DFT results

w-aluminum nitride (uniaxial strain ∥ [11-20]: -0.8%) was studied in HSE06@PBE, where its calculated lowest direct band-gap energy E_dir equals 5.600 eV. In experiments on unstrained AlN (wurtzite, P63mc), the band gap is 6.0 eV (300 K). Fe2P (Fm-3m) (on the lattice of Ir2P) was studied in r2SCAN, where its DOS near EF (about ±0.2 eV) equals 0.927 states/eV per atom, its mean Fermi velocity ⟨vF⟩ equals 3.732 10⁵ m/s, its spin polarization around the Fermi energy equals -55.89 % and its maximum local spin moment equals 2.994 μ_B. When unstrained Fe2P (P-62m) is measured, the ordered moment is 0.92 μB (single crystal, for Fe, 77 K, polarized neutron diffraction at liquid-nitrogen temperature). t-zirconium dioxide (+1% (001) biaxial strain) was studied in PBE (remark: without LO-TO splitting), where its ω_max(Γ) equals 608 cm-1. Experimentally, unstrained ZrO2 (tetragonal, P42/nmc) has a highest zone-centre phonon of 648 cm⁻¹ (powder, Raman spectroscopy). InBeN (P21/c) was studied in PBEsol (remark: without LO-TO splitting), where its ω_max(Γ) equals 1035 cm-1. Zn2As3I (C2/c) was studied in PBE, where its volume per atom equals 24 Å³/atom. Within SevenNet-0 (machine-learned potential), GdCo5 (P6/mmm) (-1.5% uniaxial strain along [0001]) is found to have a volume per atom of 14 Å³/atom. As measured, unstrained GdCo5 (P6/mmm) has a volume of 14.16 Å³/atom (diffraction). Within r2SCAN, HgO (mercury(II) oxide) (#154) (remark: doubtful: it includes the strain energy of another functional's geometry) is found to have an enthalpy of formation of -0.4 eV per atom. When it is measured, the formation enthalpy is -89.54 kJ/mol (red hexagonal). Within SCAN, Zr2CrB2 (#127) (spin-restricted) is found to have a DOS near EF (about ±0.2 eV) of 0.666 states/eV per atom. V3S4Se2 (#164) was studied in LDA (VWN), where its maximum local spin moment equals 0.000 μ_B. A two-dimensional crystal of SnGePCl (ε_biax = +1.5% in plane) was studied in PBE, where its calculated lowest direct band-gap energy E_dir equals 1.314 eV. HfZr2TiO8 (#38) was studied in LAK (remark: doubtful: it includes the strain energy of another functional's geometry), where its enthalpy of formation equals -3.6 eV per atom. Pt2Ni2SiGe3 (#6) was studied in SevenNet-0 (machine-learned potential), where its bulk elastic modulus equals 129 GPa.